Crystal	Symmetry	Case	observed	Functional	Remark	Result
cubic perovskite SrTiO₃	-	+2.4% strain along [111], no Poisson relaxation	-	DFT (PBEsol)	-	mean distance to the nearest neighbour 2.120 Å; shortest distance from O to its first shell of neighbours 1.962 Å; longest distance from O to its first shell of neighbours 1.962 Å
BC₂P	Pmm2	-	-	DFT (PBEsol)	-	density 3.322 g/cm³; mean distance to the nearest neighbour 1.701 Å; lattice constant a 2.836 Å; lattice constant b 2.845 Å; lattice constant c 4.077 Å; mean distance from the P site to its 4 nearest neighbours 1.841 Å
YFe₂B₂	I4/mmm	(100) in-plane biaxial strain of -4.5%, no out-of-plane cell relaxation	-	DFT (PBE)	-	mean distance to the nearest neighbour 2.149 Å; shortest distance from Fe to its first shell of neighbours 1.984 Å; longest distance from Fe to its first shell of neighbours 2.036 Å
MoPt	Pm3̄m	-	-	r2SCAN meta-GGA	-	volume 15.8 Å³ per atom
InGa₂AlSb₄	Cm	-	-	DFT (PBEsol)	-	volume 30.2 Å³ per atom
LiBeAs	P4/nmm	uniaxial strain ε = +1% along [100]	unstrained LiBeAs (P4/nmm): volume = 14.57 Å³/atom (diffraction)	PET-OMat-S (machine-learned potential)	-	volume 14.6 Å³ per atom
W3MoS7Se	P3m1	+2% biaxial strain in the (0001) plane	-	PBE+D3(BJ)	-	energy relative to the unstrained cell 12.23 meV/atom; mean in-plane stress, positive in tension 5.361 GPa
L12 TaCo₃	-	-	volume = 12.36 Å³/atom (diffraction)	optB88-vdW	-	volume 12.0 Å³ per atom
Nb2Ni3Ge	P63/mmc	-	-	DFT (PBE)	-	formation energy -0.34 eV per atom
AgCu₂AuSn₂	I4mm	-	-	DFT (PBE)	-	volume 18.9 Å³ per atom
ZrWC₂	Pmm2	-	-	SCAN	-	density of states within about 0.2 eV of the Fermi level 0.695 states/eV per atom; mean Fermi velocity 3.058 10⁵ m/s
W₃Re	Immm	+4.5% strain along [001], no Poisson relaxation	-	MACE-MPA-0 (machine-learned potential)	-	lowest optical phonon at the zone centre (negative if imaginary) 72.28 cm⁻¹
VSnS₄	P3m1	-	-	PBE+D3(BJ)	-	formation energy -0.65 eV per atom
rock-salt BAs	-	-	-	PET-MAD-S 1.6 (machine-learned potential)	-	energy relative to the zinc blende structure 1025 meV/atom
InGa₅N₆	Cm	-	-	PET-MAD-S 1.6 (machine-learned potential)	-	formation energy -0.55 eV per atom
Cu₂InAlO₄	C2/m	-	-	r2SCAN meta-GGA	-	formation energy -1.75 eV per atom
RbCrTe₂O₈	P321	-	-	r2SCAN meta-GGA	-	largest spin moment on one atom 2.830 μB
GeSi₂N₄	R3m	at 16 GPa	-	DFT (PBEsol)	-	volume 8.5 Å³ per atom
HfZr₂N₃	Cmcm	-	-	PET-OMAD-S (machine-learned potential)	without LO-TO splitting	highest zone-center phonon frequency 529 cm⁻¹
AlInN2	Cm	+1.5% biaxial strain in the (001) plane, other dimensions held	Al0.5In0.5N (alloy, wurtzite, P63mc): optical gap = 2.56 eV (film, sputtered on sapphire, degenerate n-type 10^20-10^21 cm-3, Burstein-Moss shifted)	HSE06 hybrid DFT	-	computed smallest direct gap 2.228 eV
Hf₄NbN₅	R3̄m	-	-	DFT (PBEsol)	-	density of states within about 0.2 eV of the Fermi level 0.295 states/eV per atom
L12 Fe3Ga	Pm-3m	no spin	Fe3Ga (Pm-3m): volume = 12.67 Å³/atom (diffraction)	DFT-LDA	-	volume 10.5 Å³ per atom
Ni₂AuAlSb₂	R3m	(0001) biaxial strain, ε = -1.2%	-	DFT (PBE)	-	density of states within about 0.2 eV of the Fermi level 0.394 states/eV per atom
SiGeP₂O	P2₁	-	-	DFT (PBEsol)	-	volume 18.5 Å³ per atom
Mg2ZnN2	I4/mmm	-	-	DFT (PBEsol)	-	bulk modulus 118 GPa
rock-salt AgBr	Fm-3m	started as P21/m	volume = 24.04 Å³/atom (diffraction)	GFN1-xTB (tight binding)	-	volume 25.1 Å³ per atom
TaTiS₂Se₂	C2/m	(100) biaxial strain, ε = -0.75%	-	PBE+D3(BJ)	-	density of states within about 0.2 eV of the Fermi level 0.412 states/eV per atom; energy relative to the unstrained cell 1.354 meV/atom; mean in-plane stress, positive in tension -1.349 GPa
Ta₂Nb₂WSi₅	R3̄m	-	-	DFT (PBEsol)	-	computed band gap 0.00 eV
BaSrF₂Cl₂	Imma	uniaxial strain ε = +1.5% along [001]	-	r2SCAN meta-GGA	-	volume 21.8 Å³ per atom
ordered Mg₀.₅Zn₀.₅Te	P3m1	-	-	DFT-LDA	-	density 4.819 g/cm³; mean distance to the nearest neighbour 2.651 Å; lattice constant a 4.353 Å; lattice constant c 28.97 Å; mean distance from the Te site to its 4 nearest neighbours 2.684 Å
IrCo₂NiAl₄	Pmm2	-	-	DFT-LDA	doubtful: it includes the strain energy of another functional's geometry	formation energy -0.74 eV per atom
FeBi₂Se₄	-	free-standing 2D crystal, ε_biax = +1.5% in plane	-	WC	-	density of states within about 0.2 eV of the Fermi level 0.540 states/eV per atom; spin polarisation near the Fermi level -92.83 %; largest spin moment on one atom 3.273 μB